With PET-MAD-S 1.6 (machine-learned potential), we obtain for V2GaO4 (space group Fd-3m) an average volume per atom of 10.0 A^3/atom.
With SevenNet-0 (machine-learned potential), we obtain for 8H-zinc sulfide (+0.75% uniaxial strain along [0001]) an average volume per atom of 20.3 A^3/atom. When unstrained ZnS (8-layer polytype, P63mc) is measured, the volume is 19.71 Å³/atom (diffraction).